Simulation summary

1. ordered In0.625Ga0.375P (Cm, No. 8), neutral Vac_{In} defect (site 3 of 5), 32-atom simulation cell: DFT-LDA calculated maximum gap around the Fermi energy 0.464 eV, calculated electronic gap between occupied and empty levels 0.000 eV
2. cadmium arsenide CdAs2 (I4_122, No. 98), Pd_{Cd} defect, 1 of 16 replaced: r²SCAN calculated maximum gap around the Fermi energy 0.229 eV, calculated electronic gap between occupied and empty levels 0.229 eV; vs expt.: undoped CdAs2 (I4122): band gap 0.99 eV (300 K, optical absorption)
3. Li5C9PO10 (Cm), middle pair: GGA-PBEsol calculated maximum gap around the Fermi energy 1.872 eV, calculated electronic gap between occupied and empty levels 1.872 eV
4. KScSe2 (R-3m), neutral Se interstitial, 28-atom cell: HSE calculated maximum gap around the Fermi energy 2.533 eV, calculated electronic gap between occupied and empty levels 2.533 eV